First-principles data

[Boltzmann equation in r2SCAN] RbCuHfTe3 (space group P21/m): share of the lattice thermal conductivity that is tunnelling between modes at 300 K by the Boltzmann equation in r2SCAN = 25.21 %, ratio of the best direction's lattice thermal conductivity to the worst's at 300 K by the Boltzmann equation in r2SCAN = 2.76, lattice thermal conductivity in its worst direction at 300 K by the Boltzmann equation in r2SCAN = 0.27 W/(m K), mean width of the phonons, as a share of their frequency, at 300 K by the Boltzmann equation in r2SCAN = 6.29 %, mean lattice thermal conductivity at 300 K by the Boltzmann equation in r2SCAN = 0.49 W/(m K), mean lattice thermal conductivity in r2SCAN at 300 K in grains of 20 nm = 0.382 W/(m K)
[Boltzmann equation in r2SCAN] K2MgS2 (space group Ibam): share of the lattice thermal conductivity that is tunnelling between modes at 300 K by the Boltzmann equation in r2SCAN = 13.06 %, ratio of the best direction's lattice thermal conductivity to the worst's at 300 K by the Boltzmann equation in r2SCAN = 1.98, lattice thermal conductivity in r2SCAN at 300 K in the worst direction = 1.16 W/(m K), mean width of the phonons, as a share of their frequency, at 300 K by the Boltzmann equation in r2SCAN = 3.65 %, mean lattice thermal conductivity at 300 K by the Boltzmann equation in r2SCAN = 1.64 W/(m K)
[Boltzmann equation in r2SCAN] ordered In0.75Ga0.25P (space group P-43m, #215): share of the lattice thermal conductivity that is tunnelling between modes at 300 K by the Boltzmann equation in r2SCAN = 0.00 %, ratio of the best direction's lattice thermal conductivity to the worst's at 300 K by the Boltzmann equation in r2SCAN = 1.00, lattice thermal conductivity in its worst direction at 300 K by the Boltzmann equation in r2SCAN = 48.95 W/(m K), mean width of the phonons, as a share of their frequency, at 300 K by the Boltzmann equation in r2SCAN = 0.30 %, mean lattice thermal conductivity at 300 K by the Boltzmann equation in r2SCAN = 48.95 W/(m K)
[Boltzmann equation in r2SCAN] calcite-type ScBO3: share of the lattice thermal conductivity that is tunnelling between modes at 300 K by the Boltzmann equation in r2SCAN = 2.30 %, ratio of the best direction's lattice thermal conductivity to the worst's at 300 K by the Boltzmann equation in r2SCAN = 1.07, lattice thermal conductivity in r2SCAN at 300 K in the worst direction = 17.16 W/(m K), mean width of the phonons, as a share of their frequency, at 300 K by the Boltzmann equation in r2SCAN = 1.09 %, mean lattice thermal conductivity at 300 K by the Boltzmann equation in r2SCAN = 17.94 W/(m K); vs experimental value: thermal conductivity 23 W/(m K) (along c, 300 K, absolute steady-state longitudinal heat flow)
[Boltzmann equation in r2SCAN+rVV10] Al4GeSb2Te (space group I-42m, #121): share of the lattice thermal conductivity that is tunnelling between modes at 300 K by the Boltzmann equation in r2SCAN = 0.32 %, ratio of the best direction's lattice thermal conductivity to the worst's at 300 K by the Boltzmann equation in r2SCAN = 1.07, lattice thermal conductivity in its worst direction at 300 K by the Boltzmann equation in r2SCAN = 27.05 W/(m K), mean width of the phonons, as a share of their frequency, at 300 K by the Boltzmann equation in r2SCAN = 0.49 %, mean lattice thermal conductivity at 300 K by the Boltzmann equation in r2SCAN = 28.22 W/(m K)
[Boltzmann equation in r2SCAN+rVV10] tetragonal TlSe (space group I4/mcm, #140): share of the lattice thermal conductivity that is tunnelling between modes at 300 K by the Boltzmann equation in r2SCAN = 13.71 %, ratio of the best direction's lattice thermal conductivity to the worst's at 300 K by the Boltzmann equation in r2SCAN = 2.58, lattice thermal conductivity in its worst direction at 300 K by the Boltzmann equation in r2SCAN = 0.37 W/(m K), mean width of the phonons, as a share of their frequency, at 300 K by the Boltzmann equation in r2SCAN = 6.99 %, mean lattice thermal conductivity in r2SCAN with dispersion forces at 300 K = 0.56 W/(m K); vs experimental value: thermal conductivity 0.62 W/(m K) (295 K, less the electrons' part, lattice part)
[Boltzmann equation in r2SCAN+rVV10] Mg3Al2Se6 (magnesium aluminum selenide) (space group R3, #146): share of the lattice thermal conductivity that is tunnelling between modes at 300 K by the Boltzmann equation in r2SCAN = 2.26 %, ratio of the best direction's lattice thermal conductivity to the worst's at 300 K by the Boltzmann equation in r2SCAN = 1.08, lattice thermal conductivity in r2SCAN with dispersion forces at 300 K in the worst direction = 4.32 W/(m K), mean width of the phonons, as a share of their frequency, at 300 K by the Boltzmann equation in r2SCAN = 1.17 %, mean lattice thermal conductivity at 300 K by the Boltzmann equation in r2SCAN = 4.43 W/(m K)
[Boltzmann equation in r2SCAN] TiOS (space group P213, #198): share of the lattice thermal conductivity that is tunnelling between modes at 300 K by the Boltzmann equation in r2SCAN = 2.83 %, ratio of the best direction's lattice thermal conductivity to the worst's at 300 K by the Boltzmann equation in r2SCAN = 1.00, lattice thermal conductivity in its worst direction at 300 K by the Boltzmann equation in r2SCAN = 9.08 W/(m K), mean width of the phonons, as a share of their frequency, at 300 K by the Boltzmann equation in r2SCAN = 1.18 %, mean lattice thermal conductivity in r2SCAN at 300 K = 9.08 W/(m K)
[Boltzmann equation in r2SCAN+rVV10] chalcopyrite ZnSiP2: share of the lattice thermal conductivity that is tunnelling between modes at 300 K by the Boltzmann equation in r2SCAN = 0.55 %, ratio of the best direction's lattice thermal conductivity to the worst's at 300 K by the Boltzmann equation in r2SCAN = 1.00, lattice thermal conductivity in its worst direction at 300 K by the Boltzmann equation in r2SCAN = 28.69 W/(m K), mean width of the phonons, as a share of their frequency, at 300 K by the Boltzmann equation in r2SCAN = 0.63 %, mean lattice thermal conductivity in r2SCAN with dispersion forces at 300 K = 28.8 W/(m K)
[Boltzmann equation in r2SCAN+rVV10] tetradymite-type Sb2Te2Se (space group R-3m): share of the lattice thermal conductivity that is tunnelling between modes at 300 K by the Boltzmann equation in r2SCAN = 8.46 %, ratio of the best direction's lattice thermal conductivity to the worst's at 300 K by the Boltzmann equation in r2SCAN = 3.73, lattice thermal conductivity in its worst direction at 300 K by the Boltzmann equation in r2SCAN = 0.68 W/(m K), mean width of the phonons, as a share of their frequency, at 300 K by the Boltzmann equation in r2SCAN = 3.38 %, mean lattice thermal conductivity at 300 K by the Boltzmann equation in r2SCAN = 1.92 W/(m K)
[Boltzmann equation in r2SCAN] chalcopyrite ZnSiAs2: share of the lattice thermal conductivity that is tunnelling between modes at 300 K by the Boltzmann equation in r2SCAN = 0.72 %, ratio of the best direction's lattice thermal conductivity to the worst's at 300 K by the Boltzmann equation in r2SCAN = 1.08, lattice thermal conductivity in its worst direction at 300 K by the Boltzmann equation in r2SCAN = 20.92 W/(m K), mean width of the phonons, as a share of their frequency, at 300 K by the Boltzmann equation in r2SCAN = 0.46 %, mean lattice thermal conductivity at 300 K by the Boltzmann equation in r2SCAN = 22.02 W/(m K), mean lattice thermal conductivity in r2SCAN at 300 K in grains of 20 nm = 3.71 W/(m K); vs experimental value: thermal conductivity 14 W/(m K) (300 K)
[Boltzmann equation in r2SCAN] BeTe (beryllium telluride) (space group F-43m, #216): share of the lattice thermal conductivity that is tunnelling between modes at 300 K by the Boltzmann equation in r2SCAN = 0.23 %, ratio of the best direction's lattice thermal conductivity to the worst's at 300 K by the Boltzmann equation in r2SCAN = 1.00, lattice thermal conductivity in its worst direction at 300 K by the Boltzmann equation in r2SCAN = 77.79 W/(m K), mean width of the phonons, as a share of their frequency, at 300 K by the Boltzmann equation in r2SCAN = 0.23 %, mean lattice thermal conductivity in r2SCAN at 300 K = 77.8 W/(m K)